First-principles data

Within DFT (PBEsol), orthorhombic AgZnCsS2 (#67) is found to have a volume of 25.5 Å³/atom. tetragonal GaAlCuLiSe4 (#82) was studied in r2SCAN meta-GGA, where its volume equals 22.3 Å³/atom. rhombohedral BiKSSe (#160) was studied in DFT (PBEsol), where its volume equals 28.1 Å³/atom. Within PET-OMAD-S (machine-learned potential), orthorhombic AlGa3InP3As2 (#21) is found to have a volume of 22.2 Å³/atom. Within DFT (PBEsol), monoclinic Hg6Cd3ZnS2Te8 (#8) is found to have a volume of 31.8 Å³/atom. monoclinic Bi4CuCdS8 (#12) was studied in r2SCAN meta-GGA, where its volume equals 24.2 Å³/atom. tetragonal NiTiGe2 (#129) was studied in MACE-MPA-0 (machine-learned potential), where its volume equals 14.9 Å³/atom. monoclinic PdGeS4 (#10) was studied in r2SCAN+D3(BJ), where its volume equals 19.0 Å³/atom. Within DFT (PBEsol), orthorhombic Cu5Pt6W (#65) is found to have a volume of 13.6 Å³/atom. Within DFT (PBEsol), orthorhombic ZnAgSr2 (#38) is found to have a volume of 30.3 Å³/atom. tetragonal CuNb2Ti (#99) was studied in DFT (PBEsol), where its volume equals 15.8 Å³/atom. Within DFT (PBEsol), Mn2RuAl5 (Imm2) is found to have a volume of 13.1 Å³/atom. Within PET-MAD-S 1.6 (machine-learned potential), cubic AgScKFrCl6 (#216) is found to have a volume of 28.2 Å³/atom. Within PET-OMat-S+D3(BJ) (machine-learned potential), Sn2PtS6 (C2/m) is found to have a volume of 20.7 Å³/atom. Within r2SCAN meta-GGA, monoclinic GaInTi4 (#12) is found to have a volume of 17.2 Å³/atom. Within r2SCAN meta-GGA, MnCu2Zn6 (C2/m) (remark: not the ground state) is found to have a volume of 13.4 Å³/atom. Within DFT (PBEsol), PbSn4STe4 (I4/mmm) is found to have a volume of 30.0 Å³/atom. monoclinic Zn2CdSTeSe (#8) was studied in DFT (PBEsol), where its volume equals 24.8 Å³/atom. monoclinic Cu3CaSi2Ge2O12 (#12) was studied in DFT (PBEsol), where its volume equals 8.9 Å³/atom. Within MACE-MPA-0+D3(BJ) (machine-learned potential), chalcopyrite copper gallium sulfide is found to have a volume of 18.5 Å³/atom. In experiments on it, the volume is 18.72 Å³/atom (diffraction). Within PET-MAD-S 1.6 (machine-learned potential), NaLiRa2Ag2As4 (C222) is found to have a volume of 24.8 Å³/atom. Within r2SCAN meta-GGA, monoclinic SnZrCu4S6 (#8) is found to have a volume of 19.9 Å³/atom. Within DFT (PBEsol), tetragonal Al3TiN4 (#139) is found to have a volume of 8.6 Å³/atom. Within MACE-MPA-0 (machine-learned potential), monoclinic SnGe2S3 (#11) (remark: doubtful: it relaxed to a cell whose proportions differ from the given one's by over 8%) is found to have a volume of 24.1 Å³/atom. Sr2PtH6 (Cmce) was studied in r2SCAN meta-GGA, where its volume equals 12.1 Å³/atom. Within r2SCAN meta-GGA, tetragonal NiTi2 (#140) is found to have a volume of 14.7 Å³/atom. As measured, NiTi2 (Fd-3m) has a volume of 14.94 Å³/atom (diffraction). tetragonal CuBaSe2 (#129) was studied in rev-vdW-DF2, where its volume equals 26.2 Å³/atom. orthorhombic AlCo4Ti3 (#69) was studied in r2SCAN meta-GGA, where its volume equals 12.9 Å³/atom. hexagonal AlIr6Y2B3 (#187) was studied in PET-OMat-S (machine-learned potential), where its volume equals 14.6 Å³/atom. tetragonal SnZn2Se4 (#111) was studied in DFT (PBEsol), where its volume equals 24.8 Å³/atom. Within HSE06 hybrid DFT, monoclinic Ga4Se3Te3 (#8) is found to have a volume of 29.3 Å³/atom. monoclinic Bi2ZnF8 (#12) was studied in HSE06 hybrid DFT, where its volume equals 14.8 Å³/atom.